{"formula": "tetragonal barium manganese phosphide (BaMn₂P₂)", "sg": "I4/mmm", "xc": "BLYP", "formation energy [eV per atom]": -0.8}
{"formula": "hexagonal Ti₅Si₃", "xc": "HSE06", "volume [Å³ per atom]": 15, "experiment": "volume 15.57 Å³/atom (diffraction)"}
{"formula": "α-ZrW₂O₈", "xc": "r2SCAN", "volume [Å³ per atom]": 18, "experiment": "volume 17.44 Å³/atom (diffraction)"}
{"formula": "GdIn3", "sg": "Pm-3m", "xc": "BLYP", "formation energy [eV per atom]": -0.4}
{"formula": "α-alane (AlH₃)", "xc": "RPBE", "lattice constant a [Å]": 4.677, "lattice constant c [Å]": 11.922, "experiment": "a = 4.449, c = 11.804 Å (α)"}
{"formula": "hexagonal neodymium nickel boride (Nd₃Ni₁₃B₂)", "sg": "P6/mmm", "xc": "vdW-DF3-opt2", "remark": "4f moments left out", "spin moment of Ni [μB]": 0.24}
{"formula": "rock-salt LiBr", "sg": "Fm-3m", "xc": "BLYP", "electronic permittivity": 3.23, "experiment": "electronic permittivity 3.04 (squared refractive index extrapolated from visible to infinite wavelength)"}
{"formula": "ZrAu2", "sg": "I4/mmm", "xc": "revTPSS", "spin moment of Zr [μB]": 0.00}
{"formula": "fluorite CdF₂", "sg": "Fm3̄m", "xc": "PBE", "volume [Å³ per atom]": 14, "experiment": "volume 13.03 Å³/atom (diffraction)"}
{"formula": "Heusler Ni₂HfAl", "xc": "HSE06", "lattice constant a [Å]": 6.054, "experiment": "a = 6.08 Å"}
{"formula": "monoclinic gallium bromide (GaBr₃)", "sg": "P2₁/c", "xc": "HSEsol", "calculated band gap [eV]": 4.6}
{"formula": "pyrite-type NiSe₂", "sg": "Pa3̄", "xc": "r2SCAN+D4", "volume [Å³ per atom]": 18, "experiment": "volume 17.67 Å³/atom (diffraction)"}
{"formula": "Heusler Mn2VGa", "sg": "Fm-3m", "xc": "HSEsol", "formation energy [eV per atom]": -0.4}
{"formula": "TlAsS2", "sg": "P21/c", "xc": "HSE06+D3", "volume [Å³ per atom]": 25, "experiment": "volume 25.65 Å³/atom (diffraction)"}
{"formula": "chalcostibite CuSbS₂", "xc": "r2SCAN+D3", "volume [Å³ per atom]": 20, "experiment": "volume 20.70 Å³/atom (diffraction)"}
{"formula": "spinel Co₃O₄", "xc": "r2SCAN+U, Reuss's bound at 300 K", "bulk modulus [GPa]": 208, "experiment": "bulk modulus 190.5 GPa (polycrystal, 295 K, resonant ultrasound spectroscopy)"}
{"formula": "orthorhombic manganese oxide (Mn₂O₃)", "sg": "Pbca", "xc": "HSE06", "spin moment of Mn [μB]": 3.37, "experiment": "ordered moment 4.2 μB (for Mn, 2 K, neutron powder diffraction)"}
{"formula": "Mn5Si3-type Zr₅Si₃", "sg": "P6₃/mcm", "xc": "r2SCAN", "lattice constant c [Å]": 5.572, "experiment": "a = 7.89, c = 5.56 Å (D8_8)"}
{"formula": "orthorhombic Sr₄V₂O₄(Se₂O₅)(SeO₃)₄", "sg": "Fdd2", "xc": "PBE", "formation energy [eV per atom]": -1.8}
{"formula": "CdCl2-type NiCl₂", "xc": "PBE", "volume [Å³ per atom]": 24, "experiment": "volume 20.31 Å³/atom (diffraction)"}
{"formula": "Gd2O3", "sg": "Ia-3", "xc": "rev-vdW-DF2", "calculated least direct gap [eV]": 3.16, "experiment": "Gd2O3 (C2/m): optical gap 5.1 eV (roughly, at an unstated temperature, by electron energy-loss spectroscopy, on a thinned polycrystal)"}
{"formula": "monoclinic niobium selenide (NbSe₃)", "sg": "P2₁/m", "xc": "PBEsol", "magnetic moment [μB per atom]": 0.0}
{"formula": "L12 ScPt3", "sg": "Pm-3m", "xc": "r2SCAN0", "volume [Å³ per atom]": 15, "experiment": "volume 15.50 Å³/atom (diffraction)"}
{"formula": "beta-CdTeO3", "sg": "Pnma", "xc": "HSEsol", "lattice constant a [Å]": 7.383, "lattice constant b [Å]": 14.374, "lattice constant c [Å]": 10.971, "experiment": "a = 7.458, b = 14.522, c = 11.046 Å (293 K, diffraction, on the paper's own axes)"}